Calculated properties

* ZnO (zinc oxide) (space group R3m): MACE-MPA-0 (machine-learned potential) (remark: without LO-TO splitting) highest-frequency Γ mode without LO–TO splitting 509 cm-1 [measured: ZnO (P63mc): highest zone-centre phonon 552 cm⁻¹ (the silent B1 mode, at 10 K, by inelastic neutron scattering, on a single crystal)]
* SnO2 (space group Ima2): PBEsol (remark: doubtful: it relaxed to a cell whose proportions differ from the given one's by over 8%; without LO-TO splitting) highest-frequency Γ mode without LO–TO splitting 839 cm-1 [measured: SnO2 (rutile, P42/mnm): highest zone-centre phonon 779.5 cm⁻¹ (powder, 80 K, Raman spectroscopy)]
* SrAl4O7 (strontium dialuminate) (space group C2/c), +2% uniaxial strain parallel to [010]: r²SCAN (remark: without LO-TO splitting) highest-frequency Γ mode without LO–TO splitting 945 cm-1
* Mg2Zn2S3Te (space group P3m1): r²SCAN (remark: without LO-TO splitting) highest-frequency Γ mode without LO–TO splitting 402 cm-1
* Ba2H3Cl (space group P-3m1): LDA (remark: without LO-TO splitting) highest-frequency Γ mode without LO–TO splitting 949 cm-1
* CdZn3O4 (space group Amm2): PBEsol (remark: without LO-TO splitting) highest-frequency Γ mode without LO–TO splitting 570 cm-1
* TiGe (space group P-6m2), cell parameters taken from SnGe: PBEsol (remark: without LO-TO splitting) highest-frequency Γ mode without LO–TO splitting 303 cm-1
* IrSF (space group P3m1), at 6 GPa: optPBE-vdW (remark: without LO-TO splitting) highest-frequency Γ mode without LO–TO splitting 467 cm-1
* LaZr5Al4 (space group P4/mmm): PET-OMat-S (machine-learned potential) (remark: without LO-TO splitting) highest-frequency Γ mode without LO–TO splitting 284 cm-1
* In4SeS3 (space group Cm), biaxially strained by -0.5% in the (100) plane: r²SCAN+D3(BJ) (remark: without LO-TO splitting) highest-frequency Γ mode without LO–TO splitting 313 cm-1
* Mg2SeTe (space group R-3m), +0.5% uniaxial strain along [1-100]: PET-OMat-S (machine-learned potential) (remark: without LO-TO splitting) highest-frequency Γ mode without LO–TO splitting 294 cm-1
* CdPb2S3 (space group Immm), +1.6% biaxial strain in the (001) plane: r²SCAN (remark: without LO-TO splitting) highest-frequency Γ mode without LO–TO splitting 232 cm-1
* CrB-type calcium monosilicide, -3% uniaxial strain parallel to [100]: SevenNet-0 (machine-learned potential) (remark: without LO-TO splitting) highest-frequency Γ mode without LO–TO splitting 290 cm-1 [measured: CaSi (Cmcm): highest zone-centre phonon 355.9 cm⁻¹ (film, micro-Raman at room temperature)]
* YNbO4 (yttrium niobate) (space group P2/c), -2.4% uniaxial strain parallel to [100]: PBEsol (remark: without LO-TO splitting) highest-frequency Γ mode without LO–TO splitting 803 cm-1 [measured: unstrained YNbO4 (M fergusonite (monoclinic), C2/c): highest zone-centre phonon 832 cm⁻¹ (Raman-active modes only, Raman spectroscopy)]
* Nb5Cr (space group Cmmm), at 5 GPa: PBEsol (remark: without LO-TO splitting) highest-frequency Γ mode without LO–TO splitting 257 cm-1
* Pt6CdAg3 (space group Pm): PBEsol (remark: without LO-TO splitting) highest-frequency Γ mode without LO–TO splitting 213 cm-1
* Ti2Pt2Ni2InAl (space group P-4m2), +0.5% uniaxial strain parallel to [001]: SevenNet-0 (machine-learned potential) (remark: without LO-TO splitting) highest-frequency Γ mode without LO–TO splitting 285 cm-1
* K3NbS4 (space group I-43m), cell parameters taken from Tl3NbS4: PBEsol (remark: without LO-TO splitting) highest-frequency Γ mode without LO–TO splitting 415 cm-1
* Ni5SiAs (space group P4/mmm): MACE-MPA-0 (machine-learned potential) (remark: without LO-TO splitting) highest-frequency Γ mode without LO–TO splitting 300 cm-1
* AuGaTe2 (space group I-42d): BEEF-vdW (remark: without LO-TO splitting) highest-frequency Γ mode without LO–TO splitting 188 cm-1
* Ir2PtNi (space group I-4m2): PBEsol (remark: without LO-TO splitting) highest-frequency Γ mode without LO–TO splitting 226 cm-1
* PdSnS4 (space group C2/m): rev-vdW-DF2 (remark: without LO-TO splitting) highest-frequency Γ mode without LO–TO splitting 331 cm-1
* CuNbO3 (space group C2/m), biaxially strained by +2% in the (001) plane, cell otherwise fixed: MACE-MPA-0+D3(BJ) (machine-learned potential) (remark: without LO-TO splitting) highest-frequency Γ mode without LO–TO splitting 852 cm-1
* hexagonal tungsten disilicide (space group P6222), +0.5% uniaxial strain parallel to [1-100]: PBEsol (remark: without LO-TO splitting) highest-frequency Γ mode without LO–TO splitting 420 cm-1 [measured: WSi2 (I4/mmm): highest zone-centre phonon 450 cm⁻¹ (film, Raman scattering)]
* Ti2SSe3 (space group P-1): r²SCAN+rVV10 (remark: without LO-TO splitting) highest-frequency Γ mode without LO–TO splitting 354 cm-1
* Nb2Ni2GeSi (space group P4mm): PBEsol (remark: without LO-TO splitting) highest-frequency Γ mode without LO–TO splitting 404 cm-1
* Au2CdGeSeSTe2 (space group Cm): r²SCAN (remark: without LO-TO splitting) highest-frequency Γ mode without LO–TO splitting 308 cm-1
* CaBi2S3O (space group Cm): SevenNet-l3i5 (machine-learned potential) (remark: without LO-TO splitting) highest-frequency Γ mode without LO–TO splitting 361 cm-1
* CuAl (space group Pm-3m): BEEF-vdW (remark: without LO-TO splitting) highest-frequency Γ mode without LO–TO splitting 241 cm-1
* PdPtIn2 (space group Fm-3m), cell parameters taken from PdNiIn2: HSE06 (remark: without LO-TO splitting) highest-frequency Γ mode without LO–TO splitting 168 cm-1
* Ba2CuSe3 (space group Immm): PBEsol (remark: without LO-TO splitting) highest-frequency Γ mode without LO–TO splitting 240 cm-1
* SrCuGa2Sn (space group Imm2): SevenNet-l3i5 (machine-learned potential) (remark: without LO-TO splitting) highest-frequency Γ mode without LO–TO splitting 211 cm-1